potassium chromium oxide (K2Cr2O7) [#15] by PBEsol -> theoretical widest gap near the Fermi level 2.698 eV, theoretical gap between filled and empty levels 2.698 eV
magnesium vanadium oxide (Mg2V2O7) [#15] by DD-r2SCANH -> theoretical widest gap near the Fermi level 6.231 eV, theoretical gap between filled and empty levels 6.231 eV
nickel mercury fluoride (NiHgF6) [#148], Cd dopant on a Hg site, site fraction 1/4 by PBEsol -> theoretical widest gap near the Fermi level 1.184 eV, theoretical gap between filled and empty levels 1.184 eV
chalcopyrite ZnGeAs2 [I-42d] by HSE06 -> theoretical widest gap near the Fermi level 1.128 eV, theoretical gap between filled and empty levels 1.128 eV [observed: band gap 1.15 eV (chalcopyrite, at Γ)]
alpha-Li2O, H dopant on an O site, site fraction 1/16 by PBEsol0 -> theoretical widest gap near the Fermi level 6.339 eV, theoretical gap between filled and empty levels 0.000 eV, net spin moment of the cell 1 μB, largest spin moment on one atom 0.022 μB [observed: undoped Li2O (Fm-3m): band gap 8.0 eV (single crystal)]
VSbO5 [#15], neutral Cu at an interstitial site, 28-atom supercell by N12 -> theoretical widest gap near the Fermi level 0.475 eV, theoretical gap between filled and empty levels 0.000 eV
orthorhombic SrGe2, neutral Sr vacancy (11-fold site), 24-atom supercell by RS-DDH -> theoretical widest gap near the Fermi level 0.401 eV, theoretical gap between filled and empty levels 0.401 eV
indium gallium phosphide (InGa5P6) [#25], neutral P vacancy (site 1 of 4), 24-atom supercell by r2SCAN (remark: doubtful: the moment doesn't fit the electron count, so bands are partly filled on this k-mesh) -> theoretical widest gap near the Fermi level 0.257 eV, theoretical gap between filled and empty levels 0.000 eV
Al6GaNP6 [#8], Cd dopant on an Al site (site 2 of 6), site fraction 1/18 by r2SCAN -> theoretical widest gap near the Fermi level 1.062 eV, theoretical gap between filled and empty levels 0.000 eV
Ca4Sn3GeN8 [R-3m], neutral Ca interstitial, 32-atom cell by HSE06 -> theoretical widest gap near the Fermi level 1.400 eV, theoretical gap between filled and empty levels 1.400 eV
epsilon-In2S3, Ag dopant on an In site, site fraction 1/16 by GW (G0W0 from r2SCAN) (remark: doubtful) -> theoretical widest gap near the Fermi level 0.679 eV, theoretical gap between filled and empty levels 0.679 eV [observed: undoped In2S3 (β, I41/amd): band gap 2.1 eV (indirect)]
double perovskite TaLuBa2O6, Mo dopant on a Ta site, site fraction 1/4 by HSE06 (remark: doubtful: differences from other cells or methods may come from unequal k-meshes, smearings or other settings) -> theoretical widest gap near the Fermi level 2.083 eV, theoretical gap between filled and empty levels 1.434 eV
Al5P4As [Cm] by AK13 -> theoretical widest gap near the Fermi level 2.833 eV, theoretical gap between filled and empty levels 2.833 eV
Al6P3As2Sb [#6] by DD-RSH-CAM -> theoretical widest gap near the Fermi level 1.296 eV, theoretical gap between filled and empty levels 1.296 eV
zircon-type VLuO4, W dopant on a Lu site, 25% W-doped by PBEsol -> theoretical widest gap near the Fermi level 2.371 eV, theoretical gap between filled and empty levels 0.000 eV [observed: undoped VLuO4 (I41/amd): band gap 3.87 eV (luminescence excitation spectra)]
ordered Cd0.375Zn0.625Te [#160], neutral Cd-on-Zn antisite defect (site 5 of 5), 48-atom supercell by HISS -> theoretical widest gap near the Fermi level 2.005 eV, theoretical gap between filled and empty levels 2.005 eV
Cs4AgI3 [Cmmm], Te substituting for I (site 2 of 2), 1 in 12 by r2SCANh -> theoretical widest gap near the Fermi level 2.382 eV, net spin moment of the cell 1 μB
magnesium hafnium zirconium nitride (Mg2HfZrN4) [#10], Ga dopant on a Mg site (site 1 of 2), site fraction 1/8 by TASK -> theoretical widest gap near the Fermi level 1.804 eV, theoretical gap between filled and empty levels 0.000 eV
Zn6Cd2S5Se3 [#156], neutral S vacancy (site 3 of 5), 48-atom supercell by PBEsol+D3 -> theoretical widest gap near the Fermi level 0.862 eV, theoretical gap between filled and empty levels 0.862 eV
wolframite TaInO4 [#13], Zn dopant on an In site, 12.5% Zn-doped by HSE06 -> theoretical widest gap near the Fermi level 4.861 eV, theoretical gap between filled and empty levels 0.246 eV, net spin moment of the cell 1 μB, largest spin moment on one atom 0.193 μB
MgSiO3 [#44], S dopant on an O site (site 1 of 4), site fraction 1/18 by DD-PBE0 -> theoretical widest gap near the Fermi level 5.985 eV, theoretical gap between filled and empty levels 5.985 eV [observed: undoped MgSiO3 (enstatite, Pbca): band gap 8.8 eV (300 K, normal-incidence specular reflectance)]
dolerophanite (Cu2SO5) by HSE06 -> theoretical widest gap near the Fermi level 1.921 eV, theoretical gap between filled and empty levels 1.845 eV, largest spin moment on one atom 0.750 μB [observed: ordered moment 0.86 μB (monoclinic dolerophanite, for Cu, 1.5 K, neutron powder diffraction)]
BaSi4O9 [P-6c2], Cu substituting for Si (6-fold site), 1 in 8 by AM05 -> theoretical widest gap near the Fermi level 4.145 eV, theoretical gap between filled and empty levels 0.000 eV
cesium potassium silver antimonide (Cs3KAg2Sb2) [#6], neutral Sb vacancy (9-fold site), 32-atom supercell by LDA -> theoretical widest gap near the Fermi level 0.737 eV, theoretical gap between filled and empty levels 0.000 eV